Simulation summary

Compound & Symmetry & Case & Theory & Remark & Result & experiment \\
\hline
Ti$_4$Mo & #87 & uniaxially strained by +0.5% along [100] & DFT-r2SCAN & - & c-axis length 3.205 Å; D$_{calc}$ 5.670 g cm⁻³; avg. NN distance r$_{NN}$ 2.660 Å; minimum distance from Mo to its nearest neighbors 2.644 Å; longest Mo–X distance (X = first-shell neighbor) 2.685 Å; ⟨ε$_⊥$⟩ -0.244 % & - \\
Cu4O3 & I41/amd & +1.5% uniaxial strain along [100] & DFT-r2SCAN & - & c-axis length 9.779 Å; D$_{calc}$ 6.008 g cm⁻³; avg. NN distance r$_{NN}$ 1.860 Å; minimum distance from Cu to its nearest neighbors 1.825 Å; longest Cu–X distance (X = first-shell neighbor) 1.989 Å; ⟨ε$_⊥$⟩ -0.366 % & unstrained Cu4O3 (I41/amd): a = 5.837, c = 9.932 Å; unstrained Cu4O3 (paramelaconite, tetragonal, I41/amd): density 6.04 g/cm³ \\
Ca$_2$NiAu$_3$Ga$_4$ & #115 & biaxially strained by +2.4% in the (100) plane & DFT-r2SCAN & - & c-axis length 11.10 Å; D$_{calc}$ 8.525 g cm⁻³; avg. NN distance r$_{NN}$ 2.684 Å; minimum distance from Ga to its nearest neighbors 2.479 Å; longest Ga–X distance (X = first-shell neighbor) 2.669 Å; lattice strain Δd/d$_0$ of the (100) planes -2.674 % & - \\
WRh$_2$Al & #123 & biaxially strained by +2% in the (100) plane & DFT-r2SCAN & - & c-axis length 7.115 Å; D$_{calc}$ 12.10 g cm⁻³; avg. NN distance r$_{NN}$ 2.640 Å; minimum distance from W to its nearest neighbors 2.765 Å; longest W–X distance (X = first-shell neighbor) 2.878 Å; lattice strain Δd/d$_0$ of the (100) planes -1.088 % & - \\
YAuO$_2$ & #194 & uniaxially strained by -3% along [11$\bar{2}$0] & DFT-PBEsol & - & c-axis length 12.06 Å; D$_{calc}$ 8.290 g cm⁻³; avg. NN distance r$_{NN}$ 2.068 Å; minimum distance from Y to its nearest neighbors 2.246 Å; longest Y–X distance (X = first-shell neighbor) 2.270 Å; ⟨ε$_⊥$⟩ 0.756 % & - \\
TiAu4 & I4/m & +0.5% uniaxial strain along [100] & DFT-r2SCAN & - & c-axis length 3.958 Å; D$_{calc}$ 16.36 g cm⁻³; avg. NN distance r$_{NN}$ 2.805 Å; minimum distance from Ti to its nearest neighbors 2.839 Å; longest Ti–X distance (X = first-shell neighbor) 2.924 Å & unstrained TiAu4 (NiMo4 type, I4/m): c = 3.976 Å \\
Ti$_3$Pd$_5$ & #123 & uniaxially strained by +2.4% along [100] & DFT-r2SCAN & - & c-axis length 11.42 Å; D$_{calc}$ 9.119 g cm⁻³; avg. NN distance r$_{NN}$ 2.663 Å; minimum distance from Pd to its nearest neighbors 2.613 Å; longest Pd–X distance (X = first-shell neighbor) 3.353 Å; ⟨ε$_⊥$⟩ -1.085 % & unstrained Ti3Pd5 (tetragonal tP8, P4/mmm): a = 3.263, c = 11.436 Å \\
In$_6$WO$_{12}$ & #148 & biaxially strained by +2.4% in the (10$\bar{1}$0) plane & DFT-HSE06 & - & c-axis length 9.164 Å; D$_{calc}$ 7.395 g cm⁻³; avg. NN distance r$_{NN}$ 2.022 Å; minimum distance from In to its nearest neighbors 2.055 Å; longest In–X distance (X = first-shell neighbor) 2.348 Å; lattice strain Δd/d$_0$ of the (10$\bar{1}$0) planes -2.551 % & unstrained In6WO12 (R-3): a = 9.472, c = 8.939 Å (diffraction) \\
MgY$_2$ & #139 & biaxially strained by +2.25% in the (100) plane & DFT-r2SCAN & - & c-axis length 12.90 Å; D$_{calc}$ 3.675 g cm⁻³; avg. NN distance r$_{NN}$ 3.311 Å; minimum distance from Y to its nearest neighbors 3.311 Å; longest Y–X distance (X = first-shell neighbor) 3.936 Å; lattice strain Δd/d$_0$ of the (100) planes -1.952 % & - \\
nitrogen & #194 & biaxially strained by +1% in the (0001) plane & HSE06+D3 & doubtful: two programs disagree under rev-vdW-DF2 & c-axis length 7.385 Å & unstrained N2 (hcp (A3), P63/mmc): a = 4.039, c = 6.67 Å \\
V$_5$RuGe$_2$ & #115 & uniaxially strained by -1.6% along [100] & DFT-r2SCAN & - & c-axis length 4.773 Å; D$_{calc}$ 7.961 g cm⁻³; avg. NN distance r$_{NN}$ 2.407 Å; minimum distance from Ge to its nearest neighbors 2.590 Å; longest Ge–X distance (X = first-shell neighbor) 2.700 Å; ⟨ε$_⊥$⟩ 0.389 % & - \\
Pt3Cu4 & R3m & +3% biaxial strain in the (10-10) plane & DFT-r2SCAN & - & c-axis length 46.05 Å; D$_{calc}$ 14.32 g cm⁻³; avg. NN distance r$_{NN}$ 2.625 Å; minimum distance from Pt to its nearest neighbors 2.669 Å; longest Pt–X distance (X = first-shell neighbor) 2.977 Å; lattice strain Δd/d$_0$ of the (10$\bar{1}$0) planes -2.306 % & - \\
FeCo$_5$Li$_2$ & #139 & uniaxially strained by -2.4% along [100] & DFT-PBEsol & - & c-axis length 11.19 Å; D$_{calc}$ 7.046 g cm⁻³; avg. NN distance r$_{NN}$ 2.379 Å; minimum distance from Fe to its nearest neighbors 2.367 Å; longest Fe–X distance (X = first-shell neighbor) 2.395 Å; ⟨ε$_⊥$⟩ 1.029 % & - \\
Y$_2$Ni$_4$AlGe$_3$ & #115 & uniaxially strained by -3% along [100] & DFT-r2SCAN & - & c-axis length 10.04 Å; D$_{calc}$ 7.018 g cm⁻³; avg. NN distance r$_{NN}$ 2.485 Å; minimum distance from Y to its nearest neighbors 3.010 Å; longest Y–X distance (X = first-shell neighbor) 3.236 Å; ⟨ε$_⊥$⟩ 0.927 % & - \\
Fe4CoNi15 & P4/mmm & at 12 GPa & DFT-r2SCAN & doubtful & c-axis length 17.28 Å; minimum distance from Ni to its nearest neighbors 2.437 Å & - \\
okayamalite (Ca$_2$B$_2$SiO$_7$) & - & uniaxially strained by +1% along [100] & DFT-r2SCAN & - & c-axis length 4.808 Å; D$_{calc}$ 3.278 g cm⁻³; avg. NN distance r$_{NN}$ 1.639 Å; minimum distance from B to its nearest neighbors 1.384 Å; longest B–X distance (X = first-shell neighbor) 1.595 Å; ⟨ε$_⊥$⟩ -0.249 % & unstrained Ca2B2SiO7 (P-421m): a = 7.125, c = 4.818 Å (diffraction) \\